Computed values

Q: What does PBE give for Al4GaP5 (I-4m2) (-1% (001) biaxial strain) (remark: without LO-TO splitting)?
A: The highest-frequency Γ mode without LO–TO splitting is 475 1/cm.

Task: estimate the PET-OMat-S (machine-learned potential) result for Hf2WZrN4 (P-3m1) (remark: without LO-TO splitting).
Answer: highest-frequency Γ mode without LO–TO splitting 479 1/cm

Q: What does r2SCAN give for NaCl-type MgSe (remark: without LO-TO splitting)?
A: The highest-frequency Γ mode without LO–TO splitting is 183 1/cm.

Task: estimate the rigid-ion Morse (force field) result for Sr2ZrTiO6 (Amm2) (remark: doubtful; without LO-TO splitting).
Answer: highest-frequency Γ mode without LO–TO splitting 942 1/cm

Task: estimate the r2SCAN result for SnO2 (P4_2/mnm) (at the lattice parameters of WO2) (remark: without LO-TO splitting).
Answer: highest-frequency Γ mode without LO–TO splitting 852 1/cm
In the lab, unstrained SnO2 (rutile, P42/mnm) shows a highest zone-centre phonon of 776 cm⁻¹ (B2g Raman).

Task: estimate the PBE result for MnP-type IrSi (remark: without LO-TO splitting).
Answer: highest-frequency Γ mode without LO–TO splitting 419 1/cm

Task: estimate the PBEsol result for Ge3C (P6_3mc) (remark: without LO-TO splitting).
Answer: highest-frequency Γ mode without LO–TO splitting 621 1/cm

Task: estimate the PBEsol result for Cr3Si-type Mo3Si (remark: without LO-TO splitting).
Answer: highest-frequency Γ mode without LO–TO splitting 339 1/cm

Task: estimate the PBE+D3(BJ) result for In4Se3S (P3m1) (remark: without LO-TO splitting).
Answer: highest-frequency Γ mode without LO–TO splitting 262 1/cm

Q: What does r2SCAN give for Ba2YNbO6 (Fm-3m) (-0.5% biaxial strain in the (111) plane) (remark: without LO-TO splitting)?
A: The highest-frequency Γ mode without LO–TO splitting is 814 1/cm.
As measured, unstrained Ba2YNbO6 (Fm-3m) has a highest zone-centre phonon of 806 cm⁻¹ (powder, Raman).

Q: What does SCAN give for Na4AsBr (I4/mmm) (remark: without LO-TO splitting)?
A: The highest-frequency Γ mode without LO–TO splitting is 212 1/cm.

Task: estimate the PBE result for a sheet of ZnCl2 (-2% biaxial strain in its plane) (remark: without LO-TO splitting).
Answer: highest-frequency Γ mode without LO–TO splitting 283 1/cm

Q: What does rev-vdW-DF2 give for S (P3_221) (+0.75% (0001) biaxial strain) (remark: without LO-TO splitting)?
A: The highest-frequency Γ mode without LO–TO splitting is 478 1/cm.
Experimentally, unstrained S (Fddd) has a highest zone-centre phonon of 477 cm⁻¹ (the highest of the modes with A_g symmetry, below 20 K, by vibrational spectroscopy).

Q: What does SevenNet-l3i5 (machine-learned potential) give for CdCrSTe (P3m1) (remark: doubtful: it relaxed to a cell whose proportions differ from the given one's by over 8%; without LO-TO splitting)?
A: The highest-frequency Γ mode without LO–TO splitting is 164 1/cm.

Task: estimate the PBEsol result for Al8P3NAs4 (R3m) (remark: without LO-TO splitting).
Answer: highest-frequency Γ mode without LO–TO splitting 467 1/cm

Task: estimate the PBE result for SiGe2C (P-4m2) (remark: without LO-TO splitting).
Answer: highest-frequency Γ mode without LO–TO splitting 553 1/cm

Task: estimate the SevenNet-0 (machine-learned potential) result for FeInO3 (R-3) (remark: without LO-TO splitting).
Answer: highest-frequency Γ mode without LO–TO splitting 581 1/cm

Task: estimate the LDA result for hexagonal MgCsCl3 (P6_3/mmc) (remark: without LO-TO splitting).
Answer: highest-frequency Γ mode without LO–TO splitting 423 1/cm

Q: What does LDA give for 3R-MoTe2 (R3m) (remark: without LO-TO splitting)?
A: The highest-frequency Γ mode without LO–TO splitting is 288 1/cm.
When MoTe2 (P63/mmc) is measured, the highest zone-centre phonon is 290 cm⁻¹ (micro-Raman).

Q: What does PET-OMat-S (machine-learned potential) give for Hg4Ni (Im-3m) (remark: without LO-TO splitting)?
A: The highest-frequency Γ mode without LO–TO splitting is 191 1/cm.

Q: What does MACE-MPA-0 (machine-learned potential) give for ZnCuO2 (P4/nmm) (remark: without LO-TO splitting)?
A: The highest-frequency Γ mode without LO–TO splitting is 560 1/cm.

Task: estimate the LDA result for AlSb (F-43m) (-4.5% biaxial strain in the (001) plane, other dimensions held) (remark: without LO-TO splitting).
Answer: highest-frequency Γ mode without LO–TO splitting 356 1/cm
In experiments on unstrained AlSb (F-43m), the highest zone-centre phonon is 319 cm⁻¹ (infrared reststrahlen reflectivity).

Q: What does MACE-MPA-0 (machine-learned potential) give for CdGeAs4P2 (P-6m2) (remark: without LO-TO splitting)?
A: The highest-frequency Γ mode without LO–TO splitting is 234 1/cm.

Q: What does rigid-ion Morse (force field) give for ZrO2 (P42/nmc) (-1.2% biaxial strain in the (001) plane) (remark: doubtful; without LO-TO splitting)?
A: The highest-frequency Γ mode without LO–TO splitting is 751 1/cm.
Experimentally, unstrained ZrO2 (tetragonal, P42/nmc) has a highest zone-centre phonon of 648 cm⁻¹ (powder, Raman spectroscopy).

Q: What does PET-MAD-S 1.6 (machine-learned potential) give for Zr2Hf2CN3 (R-3m) (remark: without LO-TO splitting)?
A: The highest-frequency Γ mode without LO–TO splitting is 605 1/cm.

Task: estimate the PET-OMAD-S+D3(BJ) (machine-learned potential) result for ZnIr2B2 (I4/mmm) (-2.4% (001) biaxial strain) (remark: without LO-TO splitting).
Answer: highest-frequency Γ mode without LO–TO splitting 735 1/cm

Task: estimate the MACE-MPA-0 (machine-learned potential) result for TaHfO4 (R-3m) (remark: without LO-TO splitting).
Answer: highest-frequency Γ mode without LO–TO splitting 529 1/cm

Task: estimate the r2SCAN result for GaAlSb2 (P-4m2) (remark: without LO-TO splitting).
Answer: highest-frequency Γ mode without LO–TO splitting 328 1/cm

Q: What does PBE give for GaAl2 (P-3m1) (+3% uniaxial strain along [0001], other dimensions held) (remark: without LO-TO splitting)?
A: The highest-frequency Γ mode without LO–TO splitting is 230 1/cm.

Task: estimate the PBE result for ZrNbN2 (P4/mmm) (+1.2% biaxial strain in the (001) plane) (remark: without LO-TO splitting).
Answer: highest-frequency Γ mode without LO–TO splitting 504 1/cm

Q: What does LDA give for Ta4GeC3 (P-43m) (uniaxial strain ∥ [001]: +1%) (remark: without LO-TO splitting)?
A: The highest-frequency Γ mode without LO–TO splitting is 698 1/cm.

Task: estimate the PBEsol result for PbTiNi4O8 (F-43m) (remark: not the ground state; without LO-TO splitting).
Answer: highest-frequency Γ mode without LO–TO splitting 638 1/cm